DFT results

With DFT-PBEsol, we obtain for BaPbSn2O6 (P4/mmm) a lattice constant a of 4.107 Å, a lattice constant c of 8.204 Å, a density of 8.136 g/cm³, a mean distance to the nearest neighbour of 2.216 Å, a shortest distance from Pb to its first shell of neighbours of 2.885 Å and a longest distance from Pb to its first shell of neighbours of 2.904 Å.

Calculations on LaSi2NbO8 (I-4m2, No. 119) ((001) plane strained biaxially by +0.75%) with DFT-PBE yield a lattice constant a of 6.998 Å, a lattice constant c of 6.006 Å, a density of 4.696 g/cm³, a mean distance to the nearest neighbour of 1.758 Å, a shortest distance from La to its first shell of neighbours of 2.366 Å and a longest distance from La to its first shell of neighbours of 2.464 Å.

With DFT (LDA), we obtain for rhombohedral vanadium(III) oxide ((0001) plane strained biaxially by -0.75%) (remark: doubtful) a density of states within about 0.2 eV of the Fermi level of 0.582 states/eV per atom and a spin polarisation near the Fermi level of -5.64 %.

With DFT-PBEsol, we obtain for ordered Ta0.5Nb0.5Co2 (F-43m, No. 216) ([001] axis strained uniaxially by +2%) a density of states within about 0.2 eV of the Fermi level of 1.514 states/eV per atom, a spin polarisation near the Fermi level of -9.36 %, a largest spin moment on one atom of 0.220 μB, an energy relative to the unstrained cell of 4.162 meV/atom and a uniaxial stress, positive in tension of 5.531 GPa.

With hybrid DFT (HSE06), we obtain for ZrO2 (Fm-3m) (on the lattice of CeO2) a theoretical band gap of 4.40 eV. As measured, unstrained ZrO2 (cubic fluorite, Fm-3m) has a band gap of 5.8 eV (indirect).

With PBE+D3(BJ), we obtain for CsRbPb2Br6 (P4/mmm) a theoretical band gap of 1.51 eV.

With PBE0, we obtain for Al4AsSb3 (Cm) (+1.5% biaxial strain in the (010) plane) a theoretical band gap of 1.97 eV.

With DFT-PBEsol, we obtain for ordered Ba0.5Sr0.5SnSe3 (Imm2, No. 44) (remark: without LO-TO splitting) a highest zone-center phonon of 203 cm⁻¹.

Calculations on KLaHf2O6 (P4/mmm, No. 123) with hybrid DFT (HSE06) yield a theoretical smallest direct gap of 5.199 eV.

Calculations on GeSi7 (P-43m) (-2.25% biaxial strain in the (001) plane) with GFN1-xTB (tight binding) yield an energy relative to the unstrained cell of 9.559 meV/atom and a mean in-plane stress, positive in tension of -3.131 GPa.

Calculations on CuI (copper iodide) (R3m, No. 160) with optB88-vdW yield a volume of 27.9 Å³ per atom. In the lab, CuI (F-43m) shows a volume of 29.08 Å³/atom (diffraction).

Calculations on Sr2NF (R-3m) with PBE+D3(BJ) yield a volume of 18.9 Å³ per atom.